DFT results

[DFT-PBE] Be2YN2Cl in P-6m2, #187, -0.8% (0001) biaxial strain: energy relative to the unstrained structure = 1.840 meV/atom, ⟨σ∥⟩ (tension positive) = -2.767 GPa
[DFT (LDA)] BaTiO2S in Pm, #6 (remark: doubtful): average electron effective mass = 0.72 m0
[PET-MAD-S 1.6 (machine-learned potential)] SrCaPBr in P4/mmm, #123: G_VRH = 33.73 GPa, polycrystalline Young's modulus (Hill) = 79.83 GPa
[rVV10] TiGeSe4 in P2/m, #10, same cell size and shape as TiSnSe4: calculated band gap = 0.00 eV
[MACE-MPA-0 (machine-learned potential)] YHfZr2 in P3m1, #156: G_VRH = 38.66 GPa, polycrystalline Young's modulus (Hill) = 100.5 GPa, C11 = 141.3 GPa, C12 = 66.52 GPa, C13 = 51.62 GPa, C33 = 133.5 GPa
[RPBE] fluorite-type cobalt disilicide in Fm-3m, #225, under an applied pressure of 6 GPa: volume per atom = 12.7 Å^3/atom [lab value: CoSi2 (Fm-3m) at ambient pressure: volume = 12.87 Å³/atom (diffraction)]
[DFT-PBEsol] FeNiP2Br2 in Pm, at 3 GPa: calculated band gap = 0.00 eV
[LAK] ordered Na0.5Li0.5TaO3 in Pmm2, #25 (remark: doubtful: it includes the strain energy of another functional's geometry): formation energy from the elements = -2.98 eV atom⁻¹
[EAM (force field)] Fe2CoPt in Cmcm, #63: volume per atom = 11.6 Å^3/atom
[PW91] ZnWF6 in R-3: density of states within about 0.2 eV of the Fermi energy = 1.721 states/eV per atom
[DFT-PBE] InGaB2N4 in P3m1: calculated band gap = 0.59 eV
[Stillinger-Weber (force field)] Mo2S3Se, sheet, -0.75% uniaxial strain along a shortest lattice vector: energy relative to the unstrained structure = 0.494 meV/atom, 2D uniaxial stress σ (positive in tension) = -0.730 N/m
[PET-MAD-S 1.6 (machine-learned potential)] Pb2InVO6 in P4/mmm, #123: G_VRH = 45.60 GPa, polycrystalline Young's modulus (Hill) = 124.8 GPa, C11 = 257.5 GPa, C12 = 118.8 GPa, C13 = 102.0 GPa, C33 = 264.2 GPa
[MS2] IrSn2 in Fm-3m, #225: volume per atom = 21.1 Å^3/atom [lab value: volume = 21.22 Å³/atom (diffraction)]
[DFT-PBEsol] GeSb2SeTe3, atomically thin sheet, under an in-plane biaxial strain of -2.4%: avg. NN distance rNN = 2.891 Å, thickness t measured between outermost atomic centres = 10.88 Å, distance from selenium to the closest atom in its first coordination shell = 2.965 Å, distance from Se to its farthest first-shell neighbor = 2.968 Å
[DFT-PBE] WGe2SiO8 in Immm: density of states within about 0.4 eV of the Fermi energy = 0.231 states/eV per atom
[DFT-PBE] ordered Mg0.5Zn0.5O in P3m1, #156, -0.75% (11-20) biaxial strain: lattice parameter a = 3.288 Å, c-axis length = 5.169 Å, mass density = 4.145 g/cm^3, avg. NN distance rNN = 1.991 Å, distance from oxygen to the closest atom in its first coordination shell = 1.980 Å, distance from O to its farthest first-shell neighbor = 2.006 Å
[DFT (LDA)] BaMoSb2 in I4/mmm: calculated band gap = 0.00 eV
[DFT-PBE] ordered Hf0.25Zr0.75S2 in Amm2, #38 (remark: doubtful: it includes the strain energy of another functional's geometry): formation energy from the elements = -1.40 eV atom⁻¹
[r2SCAN+rVV10] Ba2TiRuO6 in P4/mmm, #123: density of states within about 0.2 eV of the Fermi energy = 0.143 states/eV per atom
[LAK] Ge2Si3 in R-3m: volume per atom = 21.8 Å^3/atom
[DFT-PBE] ordered CuIn0.5Al0.5O2 in P-3m1, #164: volume per atom = 12.2 Å^3/atom
[PET-OMAD-S (machine-learned potential)] CsBrF in I4/mmm, #139, +1.5% (001) biaxial strain: energy relative to the unstrained structure = 1.356 meV/atom, ⟨σ∥⟩ (tension positive) = 0.446 GPa
[DFT-PBEsol] niobium dioxide in C2/m, #12, +2.4% biaxial strain in (100), no Poisson relaxation: density of states within about 0.4 eV of the Fermi energy = 0.312 states/eV per atom, energy relative to the unstrained structure = 16.92 meV/atom, ⟨σ∥⟩ (tension positive) = 8.338 GPa